Relaxed structures from a DFT study of K on As's site in As2Se3 (P21/c)

They can include metastable forms and reference structures, such as a clean host or a free molecule. Learned potentials proposed many of the starting structures, and made any amorphous part.

A periodic cell (As23KSe36), relaxed in r2SCAN+rVV10 with forces of up to 0.14 eV/Å left:
60
Lattice="0 9.9959 0 0.1042 0 12.0943 12.9675 0 0.0064" pbc="T T T"
As 0.882 3.705 0.094
As 8.111 6.711 0.15
As 12.484 6.795 0.124
As 3.831 6.886 0.099
Se 0.052 8.928 1.07
Se 4.522 8.924 1.144
Se 8.805 8.768 1.159
Se 2.099 2.078 1.416
Se 6.263 2.062 1.526
Se 10.449 1.973 1.602
Se 11.006 5.89 1.839
Se 2.326 6.086 1.839
Se 6.555 5.927 1.854
As 10.358 7.986 2.836
As 6.015 8.073 2.841
As 1.658 8.228 2.762
As 0.592 3.02 3.129
As 4.795 3.034 3.262
As 9.069 2.984 3.335
Se 0.102 0.869 4.049
Se 4.225 0.94 4.262
Se 8.472 0.854 4.293
Se 8.953 6.884 4.512
Se 0.338 7.114 4.496
Se 4.553 7.053 4.512
Se 2.123 3.91 4.768
Se 10.783 3.713 4.863
Se 6.379 3.803 4.93
As 11.593 1.698 5.876
As 2.517 1.864 5.94
As 6.973 1.742 5.986
As 10.348 8.044 6.139
As 5.994 8.214 6.129
As 1.731 8.274 6.145
Se 11.057 6.012 7.212
Se 6.516 6.13 7.209
Se 2.395 6.215 7.179
Se 12.974 2.75 7.431
Se 4.032 2.982 7.541
Se 8.486 2.914 7.568
Se 8.708 8.873 7.761
Se 4.512 9.128 7.848
Se 0.214 8.973 7.925
K 10.8 0.857 8.916
As 8.139 6.814 8.863
As 12.609 6.815 8.871
As 3.922 7.037 8.885
As 6.986 2.023 9.277
As 2.695 2.087 9.353
Se 6.513 4.162 10.268
Se 2.345 4.293 10.274
Se 11.049 3.748 10.493
Se 11.132 7.835 10.552
Se 6.853 7.933 10.6
Se 2.509 8.085 10.592
Se 4.355 1.286 10.934
Se 8.44 1.153 11.017
Se 12.591 2.083 11.119
As 5.009 3.319 12.023
As 9.23 3.172 12.089

A periodic cell (As47KSe72), relaxed in r2SCAN+rVV10:
120
Lattice="0.1042 9.9959 12.0943 -0.1042 9.9959 -12.0943 -12.9675 9.9959 -0.0064" pbc="T T T"
Se -2.492 11.985 -10.629
Se -6.463 15.906 -10.215
As -11.371 18.091 -9.263
As -3.879 12.994 -8.879
Se -13.033 20.903 -8.022
Se -4.501 10.874 -7.887
Se -12.737 17.028 -7.534
Se -8.459 17.025 -7.52
Se -2.278 13.785 -7.272
Se -6.616 13.772 -7.2
As -5.994 11.704 -6.164
As -1.496 11.782 -6.183
As -10.564 21.843 -6.162
As -2.776 8.166 -5.961
As -11.322 18.231 -5.938
As -7.064 18.256 -5.919
Se -2.085 6.14 -4.883
Se -2.032 16.102 -4.861
Se -10.694 16.179 -4.875
Se -6.448 16.193 -4.866
Se -0.125 12.876 -4.665
Se -8.92 12.987 -4.582
Se -4.585 12.908 -4.549
Se -9.095 22.982 -4.536
Se -4.421 8.95 -4.317
Se -12.811 19.018 -4.173
Se -4.214 19.031 -4.178
Se -8.569 19.111 -4.195
As -4.925 6.856 -3.233
As -0.498 6.894 -3.225
K -2.256 10.885 -3.194
As -4.854 16.927 -3.2
As -0.473 16.938 -3.207
As -9.138 16.991 -3.199
As -10.333 11.983 -2.859
As -6.098 11.991 -2.831
As -6.053 21.971 -2.815
As -10.427 22.059 -2.736
Se -2.321 4.062 -1.854
Se -10.956 14.106 -1.911
Se -6.653 14.125 -1.862
Se -10.772 24.239 -1.745
Se -2.034 13.729 -1.59
Se -6.234 7.932 -1.476
Se -1.953 7.903 -1.519
Se -1.914 17.927 -1.487
Se -10.573 18.007 -1.494
Se -6.233 17.95 -1.466
Se -0.112 1.194 -1.195
Se -8.752 11.219 -1.19
Se -8.768 21.227 -1.155
Se -4.471 21.161 -1.166
Se -4.642 11.166 -1.08
Se -0.527 12.035 -0.937
As -12.44 13.256 -0.169
As -3.808 3.213 -0.108
As -8.142 13.271 -0.106
As -8.095 23.252 -0.073
As -3.872 13.199 -0.014
As -4.841 6.713 0.145
As -0.508 6.775 0.114
As -4.846 16.713 0.134
As -9.191 16.772 0.108
As -0.496 16.759 0.125
As -9.106 26.812 0.112
As -12.13 23.647 0.177
Se -12.904 18.871 1.102
Se -4.205 8.778 1.184
Se -8.478 8.868 1.184
Se -8.494 18.81 1.16
Se -4.19 18.765 1.183
Se -12.873 28.82 1.186
Se -10.996 12.049 1.377
Se -6.771 12.029 1.506
Se -10.938 22.009 1.522
Se -6.704 21.993 1.509
Se -2.569 11.995 1.611
Se -6.37 15.869 1.849
Se -1.995 15.869 1.839
Se -10.729 15.987 1.83
Se -1.981 5.911 1.853
Se -10.571 25.97 1.878
As -6.96 17.989 2.842
As -2.608 17.975 2.835
As -11.306 18.124 2.793
As -6.933 8.046 2.858
As -2.625 8.011 2.857
As -12.415 13.043 3.121
As -8.225 13.002 3.241
As -12.439 22.964 3.239
As -8.1 23.017 3.23
As -3.97 13.01 3.319
Se -8.815 10.908 4.249
Se -0.079 10.854 4.21
Se -8.722 20.9 4.21
Se -4.529 10.876 4.269
Se -4.021 16.911 4.535
Se -8.413 16.984 4.54
Se -12.67 17.073 4.53
Se -4.022 6.983 4.578
Se -10.834 13.887 4.747
Se -2.259 13.748 4.883
Se -6.659 13.788 4.919
Se -10.901 23.788 4.903
As -1.614 11.702 5.93
As -10.219 21.737 5.942
As -6.032 11.737 5.986
As -6.987 18.183 6.137
As -2.606 8.163 6.197
As -11.274 18.265 6.161
Se -6.431 16.109 7.218
Se -10.646 16.195 7.205
Se -0.219 12.938 7.52
Se -4.557 12.957 7.53
Se -12.79 19.076 7.897
Se -8.454 19.104 7.868
As -9.073 16.999 8.873
As -1.619 11.938 9.258
Se -6.496 14.098 10.277
Se -10.44 18.034 10.625

A periodic cell (As47KSe72), relaxed in r2SCAN+rVV10:
120
Lattice="0.1042 9.9959 12.0943 -0.1042 9.9959 -12.0943 -12.9675 9.9959 -0.0064" pbc="T T T"
Se -2.488 11.97 -10.645
Se -6.473 15.903 -10.261
As -11.345 18.034 -9.28
As -3.83 12.989 -8.868
Se -13.011 20.842 -8.012
Se -4.489 10.867 -7.907
Se -12.744 16.983 -7.566
Se -8.447 16.993 -7.547
Se -2.215 13.718 -7.243
Se -6.585 13.786 -7.22
As -5.937 11.728 -6.165
As -10.506 21.787 -6.187
As -1.465 11.701 -6.137
As -2.701 8.188 -5.962
As -11.302 18.157 -5.978
As -7.076 18.24 -5.937
Se -2.094 6.121 -4.908
Se -10.673 16.099 -4.927
Se -2.075 16.116 -4.859
Se -6.435 16.188 -4.873
Se -0.068 12.847 -4.672
Se -4.495 12.926 -4.569
Se -8.938 12.958 -4.637
Se -9.066 22.936 -4.551
Se -4.252 9.05 -4.263
Se -12.78 18.928 -4.197
Se -8.602 19.064 -4.211
Se -4.227 19.051 -4.214
As -0.466 6.802 -3.258
As -4.849 6.946 -3.229
As -9.132 16.927 -3.231
As -4.848 16.951 -3.209
As -0.514 16.961 -3.214
As -10.31 11.938 -2.885
As -6.054 21.992 -2.853
K -1.842 10.894 -2.775
As -5.991 12.036 -2.841
As -10.47 22.022 -2.777
Se -10.998 24.255 -1.969
Se -2.294 4.049 -1.853
Se -10.928 14.059 -1.929
Se -6.631 14.148 -1.876
Se -1.782 13.908 -1.66
Se -1.88 7.792 -1.501
Se -6.216 7.992 -1.493
Se -10.577 17.9 -1.498
Se -6.24 17.966 -1.48
Se -1.925 18.026 -1.514
Se -0.093 1.152 -1.226
Se -8.696 11.19 -1.239
Se -8.767 21.23 -1.21
Se -4.477 21.176 -1.199
Se -4.486 11.308 -1.1
As -12.706 23.834 -0.293
As -12.399 13.195 -0.18
Se -12.451 21.452 -0.197
As -3.8 3.213 -0.117
As -8.109 13.24 -0.136
As -3.615 13.341 -0.089
As -8.11 23.241 -0.122
As -0.521 6.564 0.132
As -4.85 6.717 0.104
As -9.15 16.693 0.09
As -4.827 16.74 0.108
As -0.508 16.85 0.091
As -9.157 26.76 0.082
Se -8.509 18.754 1.132
Se -8.528 8.82 1.153
Se -4.165 8.754 1.161
Se -12.895 18.629 1.156
Se -4.196 18.799 1.163
Se -12.834 28.864 1.189
Se -10.963 11.983 1.367
Se -6.721 12.007 1.464
Se -6.694 22.002 1.453
Se -2.464 11.994 1.552
Se -10.941 21.553 1.636
Se -2.067 5.793 1.849
Se -10.629 15.831 1.83
Se -6.323 15.875 1.835
Se -1.984 15.927 1.817
Se -10.665 25.916 1.799
As -2.617 7.929 2.841
As -6.956 8.035 2.817
As -11.266 17.943 2.813
As -6.936 17.993 2.81
As -2.612 18.027 2.821
As -12.387 12.98 3.117
As -12.491 22.755 3.148
As -8.18 12.965 3.204
As -3.902 13 3.245
As -8.052 23.022 3.201
Se -8.739 10.865 4.229
Se -4.459 10.872 4.218
Se -8.689 20.896 4.154
Se -0.176 10.737 4.275
Se -12.656 16.948 4.548
Se -8.352 16.995 4.538
Se -4.004 16.977 4.54
Se -4.05 6.953 4.569
Se -10.789 13.826 4.728
Se -2.22 13.749 4.833
Se -10.95 23.696 4.754
Se -6.597 13.782 4.867
As -5.965 11.743 5.942
As -1.677 11.706 5.948
As -10.221 21.704 5.884
As -11.282 18.23 6.126
As -6.958 18.232 6.13
As -2.627 8.16 6.163
Se -10.64 16.187 7.188
Se -6.325 16.18 7.2
Se -0.218 12.92 7.497
Se -4.54 12.99 7.515
Se -12.799 19.068 7.842
Se -8.46 19.095 7.847
As -9.066 16.982 8.848
As -1.604 11.928 9.248
Se -6.512 14.119 10.243
Se -10.448 18.013 10.584

A periodic cell (As23KSe36), relaxed in HSE06:
60
Lattice="0 9.9959 0 0.1042 0 12.0943 12.9675 0 0.0064" pbc="T T T"
As 12.376 6.734 0.147
As 3.746 6.801 0.086
As 8.04 6.787 0.128
Se 4.374 8.853 1.119
Se 8.739 8.819 1.159
Se 12.971 8.77 1.201
Se 10.528 2.019 1.542
Se 6.266 2.143 1.459
Se 2.107 1.587 1.629
Se 10.842 5.898 1.823
Se 2.25 5.963 1.792
Se 6.501 5.992 1.819
As 10.267 8.003 2.832
As 1.635 8.051 2.809
As 5.925 8.109 2.8
As 0.526 2.788 3.066
As 4.857 3.066 3.235
As 9.165 3.033 3.282
Se 12.914 0.757 4.18
Se 8.532 0.927 4.239
Se 4.231 0.998 4.24
Se 0.281 7.003 4.522
Se 8.874 6.997 4.546
Se 4.557 7.078 4.524
Se 2.038 3.812 4.621
Se 10.864 3.716 4.832
Se 6.44 3.842 4.879
As 7.047 1.802 5.934
As 2.479 1.855 5.898
As 11.53 1.702 5.951
As 1.682 8.178 6.117
As 5.918 8.286 6.142
As 10.309 8.126 6.153
Se 2.336 6.14 7.154
Se 10.922 6.079 7.216
Se 6.562 6.25 7.207
Se 0.08 2.757 7.384
Se 3.951 2.945 7.505
Se 8.485 2.985 7.524
Se 8.771 9.027 7.811
Se 4.38 9.072 7.84
Se 0.182 8.903 7.869
As 3.845 6.966 8.848
As 12.518 6.797 8.856
As 8.133 6.97 8.877
K 11.171 0.912 9.284
As 2.607 2.061 9.32
As 7.051 2.124 9.271
Se 2.063 4.278 10.094
Se 6.487 4.23 10.262
Se 11.347 3.867 10.452
Se 11.12 7.842 10.566
Se 2.431 7.959 10.565
Se 6.795 8.018 10.604
Se 4.332 1.349 10.864
Se 8.566 1.387 10.996
As 0.419 3.797 11.794
Se 0.739 1.452 11.883
As 4.981 3.343 11.965
As 9.498 3.363 12.007

A periodic cell (As23KSe36, charge -1, net moment 1 μB), relaxed in HSE06:
60
Lattice="0 9.9959 0 0.1042 0 12.0943 12.9675 0 0.0064" pbc="T T T"
As 3.752 6.778 0.104
As 8.071 6.758 0.147
As 12.332 6.757 0.146
Se 4.406 8.837 1.123
Se 8.725 8.812 1.176
Se 12.962 8.81 1.179
Se 6.247 2.047 1.46
Se 10.447 1.989 1.497
Se 2.064 1.579 1.567
Se 10.809 5.93 1.835
Se 2.241 5.996 1.818
Se 6.535 5.966 1.842
As 1.616 8.098 2.802
As 5.939 8.083 2.814
As 10.261 8.033 2.859
As 0.506 2.783 3.018
As 4.856 3.014 3.209
As 9.156 2.983 3.263
Se 12.902 0.77 4.178
Se 4.223 0.943 4.206
Se 8.559 0.894 4.291
Se 0.272 7.031 4.517
Se 4.558 7.069 4.539
Se 2.043 3.779 4.584
Se 8.877 7.011 4.575
Se 10.867 3.726 4.792
Se 6.429 3.798 4.865
As 2.517 1.823 5.857
As 11.543 1.746 5.965
As 7.048 1.775 5.953
As 1.658 8.196 6.141
As 10.318 8.132 6.184
As 5.919 8.272 6.164
Se 2.279 6.139 7.17
Se 10.924 6.069 7.227
Se 6.587 6.225 7.207
Se 0.075 2.803 7.396
Se 4.045 2.929 7.395
Se 8.477 2.966 7.542
Se 4.375 9.063 7.846
Se 0.148 8.918 7.888
Se 8.79 9.012 7.859
As 3.835 6.926 8.838
As 12.497 6.794 8.891
As 8.153 6.932 8.89
As 6.996 2.078 9.252
As 2.704 2.151 9.269
K 11.17 1.072 9.356
Se 2.41 4.348 10.127
Se 6.472 4.182 10.267
Se 11.316 4.046 10.601
Se 2.454 7.939 10.571
Se 11.105 7.909 10.567
Se 6.799 7.959 10.613
Se 4.368 1.292 10.825
Se 8.456 1.281 10.981
As 0.477 3.952 11.709
Se 0.756 1.584 11.776
As 4.963 3.277 11.97
As 9.295 3.301 12.022

A periodic cell (As23KSe36, charge -2), relaxed in HSE06:
60
Lattice="0 9.9959 0 0.1042 0 12.0943 12.9675 0 0.0064" pbc="T T T"
As 12.324 6.698 0.143
As 3.743 6.768 0.162
As 8.075 6.779 0.168
Se 0.023 8.777 1.155
Se 4.349 8.834 1.181
Se 8.725 8.842 1.176
Se 6.252 2.072 1.438
Se 10.567 1.99 1.495
Se 2.201 2.071 1.494
Se 2.2 5.947 1.837
Se 10.797 5.947 1.858
Se 6.532 6.005 1.869
As 1.567 8.05 2.832
As 5.926 8.118 2.846
As 10.282 8.069 2.842
As 0.791 3.064 3.115
As 4.829 3.009 3.201
As 9.213 2.971 3.23
Se 0.192 0.964 4.093
Se 8.559 0.915 4.293
Se 4.345 0.967 4.321
Se 0.235 7.027 4.586
Se 4.575 7.083 4.577
Se 8.889 7.053 4.559
Se 10.83 3.758 4.809
Se 2.333 3.925 4.759
Se 6.471 3.858 4.795
As 11.712 1.801 5.868
As 7.029 1.863 5.928
As 2.706 1.947 5.994
As 1.626 8.191 6.202
As 10.294 8.178 6.186
As 5.954 8.261 6.201
Se 10.88 6.121 7.239
Se 2.303 6.154 7.241
Se 6.615 6.207 7.226
Se 0.125 2.937 7.347
Se 8.444 3.052 7.547
Se 4.127 3.086 7.564
Se 0.131 8.935 7.945
Se 4.43 9.048 7.906
Se 8.74 9.026 7.855
As 12.434 6.827 8.928
As 3.858 6.931 8.898
As 8.167 6.94 8.915
K 10.953 1.267 9.038
As 2.626 1.945 9.278
As 7.018 2.116 9.281
Se 2.129 4.069 10.236
Se 6.437 4.198 10.295
Se 11.117 4.103 10.549
Se 2.473 7.937 10.617
Se 11.087 7.93 10.618
Se 6.801 7.973 10.635
Se 0.486 0.995 10.838
Se 4.336 1.242 10.877
Se 8.518 1.357 10.998
As 0.628 3.027 11.9
As 4.911 3.258 11.975
As 9.438 3.39 11.998

A periodic cell (As23KSe36, charge -1, net moment 1 μB), relaxed in HSE06:
60
Lattice="0 9.9959 0 0.1042 0 12.0943 12.9675 0 0.0064" pbc="T T T"
As 12.32 6.711 0.123
As 3.739 6.779 0.136
As 8.066 6.782 0.149
Se 12.967 8.788 1.145
Se 4.357 8.833 1.171
Se 8.712 8.831 1.183
Se 2.032 2.014 1.462
Se 10.616 2.029 1.497
Se 6.275 2.117 1.472
Se 2.187 5.975 1.813
Se 6.528 5.985 1.848
Se 10.811 5.95 1.849
As 1.584 8.076 2.81
As 5.92 8.085 2.837
As 10.271 8.063 2.847
As 0.636 2.99 3.137
As 4.88 3.051 3.225
As 9.276 2.988 3.257
Se 0.093 0.895 4.153
Se 8.629 0.928 4.299
Se 4.35 0.969 4.258
Se 0.249 7.028 4.554
Se 8.891 7.017 4.556
Se 4.556 7.063 4.565
Se 2.185 3.83 4.787
Se 6.503 3.835 4.839
Se 10.86 3.743 4.894
As 2.765 1.839 5.937
As 7.085 1.821 5.95
As 11.662 1.755 5.959
As 1.628 8.194 6.187
As 5.946 8.236 6.185
As 10.284 8.155 6.184
Se 2.299 6.151 7.21
Se 6.587 6.188 7.23
Se 10.864 6.104 7.251
Se 0.103 2.827 7.483
Se 4.189 3.05 7.488
Se 8.48 3.018 7.571
Se 8.701 9.011 7.826
Se 0.125 8.941 7.93
Se 4.428 9.06 7.884
As 12.434 6.831 8.911
As 3.847 6.947 8.873
As 8.147 6.935 8.904
K 10.839 1.138 9.101
As 2.8 2.013 9.237
As 7.024 2.106 9.305
Se 2.223 4.115 10.226
Se 6.439 4.211 10.28
Se 11.085 4.072 10.468
Se 2.462 7.943 10.597
Se 11.075 7.926 10.597
Se 6.789 7.98 10.623
Se 0.491 1.092 10.81
Se 4.398 1.254 10.899
Se 8.482 1.368 11.06
As 0.626 3.175 11.843
As 4.948 3.288 11.983
As 9.455 3.417 11.998

A periodic cell (As23KSe36), relaxed in DD-RSH-CAM:
60
Lattice="0 9.9959 0 0.1042 0 12.0943 12.9675 0 0.0064" pbc="T T T"
As 12.375 6.738 0.144
As 3.749 6.8 0.08
As 8.045 6.788 0.119
Se 4.375 8.849 1.119
Se 8.739 8.814 1.16
Se 12.972 8.765 1.205
Se 10.516 2.012 1.541
Se 6.261 2.139 1.454
Se 2.1 1.59 1.619
Se 10.846 5.906 1.826
Se 2.258 5.968 1.793
Se 6.508 6.001 1.816
As 10.268 8.01 2.837
As 1.636 8.05 2.814
As 5.923 8.11 2.804
As 0.526 2.788 3.063
As 4.858 3.07 3.232
As 9.163 3.032 3.281
Se 12.907 0.763 4.185
Se 8.53 0.932 4.248
Se 4.233 0.998 4.229
Se 0.283 7.002 4.525
Se 8.878 6.992 4.545
Se 4.56 7.072 4.526
Se 2.034 3.806 4.623
Se 10.86 3.714 4.834
Se 6.437 3.846 4.881
As 7.043 1.807 5.94
As 2.484 1.85 5.896
As 11.525 1.704 5.96
As 1.685 8.176 6.12
As 10.31 8.123 6.154
As 5.911 8.28 6.154
Se 2.333 6.134 7.154
Se 10.921 6.075 7.216
Se 6.569 6.241 7.207
Se 0.064 2.762 7.394
Se 3.956 2.944 7.503
Se 8.492 2.987 7.531
Se 8.773 9.025 7.812
Se 0.183 8.903 7.869
Se 4.38 9.081 7.851
As 3.848 6.964 8.843
As 12.514 6.8 8.855
As 8.135 6.968 8.877
K 11.171 0.911 9.278
As 2.609 2.06 9.316
As 7.054 2.121 9.273
Se 2.063 4.275 10.094
Se 6.472 4.224 10.256
Se 11.349 3.859 10.454
Se 11.124 7.852 10.566
Se 2.439 7.968 10.559
Se 6.8 8.027 10.599
Se 4.332 1.348 10.865
Se 8.581 1.38 10.983
As 0.417 3.804 11.795
Se 0.733 1.454 11.874
As 4.973 3.344 11.967
As 9.499 3.361 12.005

A periodic cell (As23KSe36, charge -1, net moment 1 μB), relaxed in DD-RSH-CAM:
60
Lattice="0 9.9959 0 0.1042 0 12.0943 12.9675 0 0.0064" pbc="T T T"
As 3.753 6.781 0.104
As 8.071 6.759 0.148
As 12.331 6.758 0.147
Se 4.405 8.839 1.124
Se 8.723 8.813 1.177
Se 12.962 8.809 1.18
Se 6.248 2.049 1.458
Se 10.45 1.982 1.499
Se 2.06 1.574 1.568
Se 10.808 5.933 1.836
Se 2.243 5.997 1.818
Se 6.534 5.969 1.842
As 1.614 8.097 2.803
As 5.938 8.085 2.815
As 10.258 8.035 2.86
As 0.505 2.783 3.019
As 4.858 3.017 3.207
As 9.158 2.983 3.261
Se 12.902 0.771 4.183
Se 4.219 0.949 4.204
Se 8.56 0.895 4.291
Se 0.272 7.029 4.518
Se 4.559 7.069 4.54
Se 2.043 3.78 4.582
Se 8.876 7.011 4.576
Se 10.867 3.728 4.79
Se 6.43 3.799 4.862
As 2.514 1.826 5.857
As 11.54 1.748 5.966
As 7.048 1.776 5.951
As 1.657 8.195 6.142
As 10.318 8.131 6.185
As 5.919 8.271 6.165
Se 2.278 6.139 7.17
Se 10.923 6.068 7.228
Se 6.587 6.225 7.208
Se 0.073 2.804 7.396
Se 4.042 2.93 7.397
Se 8.475 2.968 7.54
Se 4.375 9.061 7.846
Se 0.146 8.917 7.885
Se 8.792 9.012 7.859
As 3.834 6.925 8.838
As 12.495 6.793 8.89
As 8.153 6.932 8.89
As 2.702 2.148 9.269
As 7.002 2.079 9.253
K 11.173 1.066 9.351
Se 2.397 4.345 10.125
Se 6.474 4.181 10.267
Se 11.319 4.04 10.599
Se 2.455 7.941 10.57
Se 11.106 7.908 10.567
Se 6.801 7.961 10.613
Se 4.367 1.293 10.824
Se 8.464 1.28 10.977
As 0.478 3.95 11.716
Se 0.757 1.582 11.78
As 4.964 3.277 11.968
As 9.308 3.297 12.02

A periodic cell (As23KSe36, charge -2), relaxed in DD-RSH-CAM:
60
Lattice="0 9.9959 0 0.1042 0 12.0943 12.9675 0 0.0064" pbc="T T T"
As 12.324 6.7 0.144
As 3.743 6.771 0.163
As 8.075 6.781 0.169
Se 0.022 8.778 1.156
Se 4.348 8.836 1.183
Se 8.725 8.843 1.177
Se 6.251 2.071 1.438
Se 10.566 1.988 1.495
Se 2.199 2.067 1.493
Se 2.201 5.95 1.837
Se 10.797 5.95 1.858
Se 6.531 6.007 1.869
As 1.565 8.051 2.833
As 5.925 8.119 2.846
As 10.28 8.07 2.842
As 0.793 3.064 3.113
As 4.83 3.01 3.201
As 9.215 2.97 3.229
Se 0.191 0.967 4.096
Se 8.56 0.917 4.293
Se 4.346 0.97 4.322
Se 0.236 7.027 4.587
Se 4.576 7.083 4.578
Se 8.89 7.052 4.559
Se 10.829 3.76 4.808
Se 2.333 3.925 4.758
Se 6.473 3.859 4.793
As 11.711 1.804 5.869
As 7.029 1.865 5.927
As 2.706 1.949 5.995
As 1.625 8.19 6.204
As 10.294 8.176 6.186
As 5.954 8.26 6.203
Se 10.879 6.12 7.239
Se 2.302 6.154 7.242
Se 6.617 6.207 7.227
Se 0.122 2.94 7.35
Se 8.445 3.053 7.546
Se 4.124 3.089 7.565
Se 0.128 8.933 7.945
Se 4.43 9.046 7.907
Se 8.743 9.025 7.855
As 12.432 6.827 8.928
As 3.857 6.93 8.899
As 8.166 6.94 8.916
K 10.953 1.264 9.035
As 2.626 1.942 9.278
As 7.021 2.117 9.28
Se 2.127 4.065 10.236
Se 6.436 4.195 10.295
Se 11.121 4.098 10.548
Se 2.474 7.939 10.617
Se 11.088 7.93 10.619
Se 6.802 7.974 10.635
Se 0.486 0.995 10.834
Se 4.336 1.241 10.875
Se 8.522 1.357 10.995
As 0.626 3.024 11.898
As 4.911 3.256 11.974
As 9.44 3.387 11.996

A periodic cell (As23KSe36, charge -1, net moment 1 μB), relaxed in DD-RSH-CAM:
60
Lattice="0 9.9959 0 0.1042 0 12.0943 12.9675 0 0.0064" pbc="T T T"
As 12.32 6.712 0.123
As 3.739 6.782 0.136
As 8.065 6.784 0.15
Se 12.966 8.788 1.147
Se 4.357 8.834 1.172
Se 8.711 8.832 1.184
Se 2.032 2.012 1.462
Se 10.615 2.028 1.497
Se 6.275 2.115 1.47
Se 2.188 5.978 1.813
Se 6.528 5.987 1.848
Se 10.811 5.952 1.848
As 1.583 8.077 2.811
As 5.918 8.086 2.837
As 10.27 8.063 2.847
As 0.638 2.991 3.136
As 4.882 3.052 3.224
As 9.277 2.988 3.257
Se 0.093 0.898 4.154
Se 8.629 0.929 4.299
Se 4.35 0.972 4.259
Se 0.25 7.027 4.554
Se 8.893 7.015 4.556
Se 4.557 7.062 4.566
Se 2.186 3.831 4.786
Se 6.504 3.836 4.838
Se 10.859 3.744 4.893
As 2.765 1.841 5.938
As 7.085 1.823 5.949
As 11.661 1.758 5.958
As 1.627 8.192 6.189
As 5.946 8.234 6.186
As 10.284 8.153 6.184
Se 2.299 6.149 7.211
Se 6.588 6.188 7.231
Se 10.864 6.102 7.252
Se 0.1 2.83 7.481
Se 4.188 3.051 7.49
Se 8.481 3.018 7.571
Se 8.703 9.011 7.826
Se 0.123 8.94 7.93
Se 4.428 9.058 7.884
As 12.432 6.83 8.912
As 3.846 6.946 8.874
As 8.146 6.936 8.905
K 10.84 1.135 9.099
As 2.799 2.011 9.237
As 7.026 2.106 9.305
Se 2.222 4.113 10.226
Se 6.438 4.21 10.279
Se 11.087 4.068 10.467
Se 2.463 7.944 10.597
Se 11.076 7.926 10.597
Se 6.79 7.982 10.623
Se 0.491 1.09 10.808
Se 4.398 1.253 10.897
Se 8.486 1.367 11.057
As 0.626 3.172 11.843
As 4.948 3.287 11.981
As 9.456 3.415 11.997
